formula; symmetry; system; method; remark; result; expt.
rock-salt hafnium mononitride; Fm-3m; nickel on the hafnium site (NiHf), 1 out of 16; r2SCAN; -; energy of substitution 2.98 eV; -
Sr3InO; Pmma; neutral O vacancy, 30-atom cell, from the pure elements; SOGGA; doubtful: it includes the strain energy of another functional's geometry; ΔE_f 5.18 eV; -
hexagonal ZnY4N3; P6_3/mmc; neutral hydrogen in an interstitial position (H_i), relative to the pure elements, supercell of 48 atoms; HSE06; doubtful: it includes the strain energy of another functional's geometry; ΔE_f -0.33 eV; -
tetragonal Cu4AuSc5(110) surface; P4/mmm; film thickness 9.2 Å; PBEsol; -; electronic density of states near the Fermi level (within about 0.2 eV) 0.964 states/eV per atom; -
monoclinic Mo3W2S4Se6; Cm; neutral sulfur-on-selenium antisite defect (SSe) (site 6 of 6), relative to the pure elements, supercell of 30 atoms; rMS-RPBEl; doubtful: it includes the strain energy of another functional's geometry; ΔE_f -0.34 eV; -
tetragonal Cu4Ni4Rh(110) surface; I4/mmm; film thickness 10.7 Å; r2SCAN+rVV10; -; vacuum work function 4.83 eV; -
tetragonal CuPtMg4(100) surface; I422; film thickness 9.6 Å; r2SCAN; -; theoretical energy gap 0.00 eV; -
AgMg2Sr; -; (001)-cut slab, thickness ~13 Å, Cd replacing the outermost Mg atoms; HSE06; -; vacuum work function 3.51 eV; -
hexagonal SnPtSc; P6_3mc; -; PBEsol; -; cell volume per atom 19.5 Å³/atom; SnPtSc (P-62c): volume = 19.13 Å³/atom (diffraction)
Ru8PbB9; R3m; close pair; r2SCAN; -; electronic density of states near the Fermi level (within about 0.4 eV) 0.291 states/eV per atom; -
hexagonal V2Zr3Ge3; P6_3/mcm; neutral interstitial zirconium (Zr_i), relative to the pure elements, supercell of 32 atoms; HSE06; doubtful: it includes the strain energy of another functional's geometry; ΔE_f 3.81 eV; -
orthorhombic Nb4BaO6; Cmmm; -; AM05; -; electronic density of states near the Fermi level (within about 0.4 eV) 0.276 states/eV per atom; -
tetragonal In2Ag2Ba(100) surface; P4/nmm; film thickness 7.2 Å; r2SCAN+SOC; doubtful: the cells may differ in a second way, such as a distortion that only some of them made, so their differences needn't come from the stated change; vacuum work function 3.25 eV; -
Cd5STe4; I4/m; -; PBEsol; -; electronic density of states near the Fermi level (within about 0.4 eV) 0.368 states/eV per atom; -
trigonal InNa3Cl6(0001) surface; -; film thickness 18.5 Å; HSE06; -; theoretical smallest valence-to-conduction band gap at the same k-point 5.158 eV; -
monoclinic Al2GaSc3N6; Pm; neutral interstitial nitrogen (N_i), 24 atoms/cell; r2SCAN; -; largest displacement of a host atom 0.593 Å; -
tetragonal Ni2PdFe2Mn(110) surface; P4/mmm; film thickness 5.5 Å; HSE06; -; "electronic density of states near the Fermi level (within about 0.2 eV) 0.287 states/eV per atom; spin polarisation near the Fermi level -33.75 %; largest local magnetic moment (spin contribution) 4.288 Bohr magnetons"; -
Ti2C; I41/amd; Gd substituting for Ti, 1 in 16; r2SCAN+SOC; -; "electronic density of states near the Fermi level (within about 0.4 eV) 0.524 states/eV per atom; M_tot per cell 7.426 Bohr magnetons; largest local magnetic moment (spin contribution) 6.866 Bohr magnetons; maximum absolute m_orb over all atomic sites 0.017 Bohr magnetons"; -
tetragonal NbTiBa2O6; P4/mmm; neutral interstitial niobium (Nb_i), 30 atoms/cell; AM05; -; electronic density of states near the Fermi level (within about 0.4 eV) 0.306 states/eV per atom; -
rhombohedral BiTlNa2I6; R3; neutral thallium-on-sodium antisite defect (TlNa) (site 2 of 2), 30 atoms/cell; HSE06; -; "theoretical max. energy gap near E_F 2.781 eV; theoretical energy of the lowest unoccupied state relative to the highest occupied state 2.781 eV"; -
monoclinic GaCu2Y2; C2/m; neutral yttrium vacancy defect (VY), relative to the pure elements, supercell of 35 atoms; r2SCAN+SOC; doubtful: it includes the strain energy of another functional's geometry; ΔE_f 1.94 eV; -
orthorhombic Ni5Ru; Pmmn; -; CHGNet 0.3.0 (machine-learned potential); -; cell volume per atom 11.3 Å³/atom; -
hexagonal BiAuSr(11-20) surface; P6_3mc; film thickness 12.1 Å; PBEsol; -; surface energy σ 0.67 J/m²; -
tetragonal AlIn5Sb6; P-4m2; arsenic on the antimony site (AsSb) (site 2 of 3), 1 out of 24; HSE06; -; "theoretical max. energy gap near E_F 0.528 eV; theoretical energy of the lowest unoccupied state relative to the highest occupied state 0.528 eV"; -
tetragonal cadmium(II) sulfide; P4_2/mnm; -; GAM; -; "Voigt–Reuss–Hill shear modulus 14.70 GPa; VRH-averaged elastic modulus E 39.76 GPa; elastic modulus C11 57.21 GPa; elastic modulus C12 34.16 GPa; elastic modulus C13 36.69 GPa; elastic modulus C33 82.27 GPa"; CdS (hexagonal, P63mc): shear modulus = 15 GPa (polycrystal, 293 K), Young's modulus = 42 GPa (293 K, polycrystal average from single-crystal data)
Fe2CoPt3; P2/m; (001) surface, 13.0 Å film; HSE06; -; "electronic density of states near the Fermi level (within about 0.2 eV) 0.290 states/eV per atom; spin polarisation near the Fermi level -14.91 %; largest local magnetic moment (spin contribution) 3.602 Bohr magnetons"; -
tetragonal NiPdHf(110) surface; I4mm; film thickness 9.3 Å; r2SCAN; -; electronic density of states near the Fermi level (within about 0.2 eV) 0.590 states/eV per atom; -
rhombohedral HgCd4Se2Te3; R3m; -; HSE06; -; cell volume per atom 32.8 Å³/atom; -
Ir2PdSn4; R-3m; -; optB88-vdW; -; electronic density of states near the Fermi level (within about 0.4 eV) 0.435 states/eV per atom; -
Ga3Se2S; P3m1; Bi substituting for S (site 2 of 2), 1 in 6; r2SCAN+D3(BJ); doubtful; "M_tot per cell 0.125 Bohr magnetons; largest local magnetic moment (spin contribution) 0.026 Bohr magnetons"; -
orthorhombic Rh3IrY2Ge4; C222; indium on the germanium site (InGe) (next to 1 Ge and 4 Rh), 1 out of 12; optB88-vdW; -; electronic density of states near the Fermi level (within about 0.4 eV) 0.462 states/eV per atom; -
cubic MnTi4Se8; F-43m; -; HSE06; -; largest local magnetic moment (spin contribution) 4.320 Bohr magnetons; -